[rev-vdW-DF2] Pb2SBr2 [R-3m] (remark: without LO-TO splitting): maximum zone-center phonon frequency (no LO-TO splitting) = 211 cm⁻¹
[MACE-MPA-0 (machine-learned potential)] Lu3 Ru4 Zr1 [C2/m, no. 12]: ΔEf = -0.54 eV per atom
[MS1] B6 Mn2 Sc1 [Immm, no. 71], spin polarization neglected: near-Fermi-level density of states (DOS, window half-width ≈ 0.4 eV) = 0.457 states/eV per atom
[SevenNet-l3i5 (machine-learned potential)] Cr2 Mo4 Ta3 [P-3m1, no. 164], under uniaxial strain of +1.5% in the [1-100] direction: V/N = 15.8 Å^3/atom
[vdW-DF-C09] Al4 As8 Ga3 In1 [C2, no. 5], at a pressure of 4.5 GPa: computed direct band gap = 1.089 eV
[hybrid DFT (HSE06)] rock-salt PbTe [Fm-3m], +1.2% shear strain between [110] and [001]: computed bandgap = 1.09 eV [measured: unstrained PbTe (rock salt, Fm-3m): band gap = 0.19 eV (4 K, earlier experiment)]
[rMS-RPBEl] O1 Zr2 [P42/mnm, no. 136]: near-Fermi-level density of states (DOS, window half-width ≈ 0.2 eV) = 0.496 states/eV per atom
[DFT (PBEsol)] AlB2-type U2Ti (remark: without LO-TO splitting): maximum zone-center phonon frequency (no LO-TO splitting) = 235 cm⁻¹
[DFT (r2SCAN)] Ag1 Cu3 Pt2 [P4/mmm, no. 123]: V/N = 13.7 Å^3/atom
[PBEsol+DMFT] Sc6TiV3Ag2 [I4mm] (remark: not the ground state): maximum PM-phase persistent d-shell moment = 3.079 μB, largest instantaneous d-shell magnetic moment = 3.320 μB
[DFT (PBEsol)] Cu3 Ni2 Pd2 Re1 [P4mm, no. 99]: ρ_calc = 11.90 g cm⁻³, average nearest-neighbour interatomic distance = 2.504 angstrom, lattice constant a = 3.780 angstrom, unit cell dimension c = 6.909 angstrom, average distance from the Re site to its 12 nearest neighbors = 2.602 angstrom
[MACE-MPA-0+D3(BJ) (machine-learned potential)] Br6 Cu2 Te1 [R-3, no. 148]: ΔEf = -0.56 eV per atom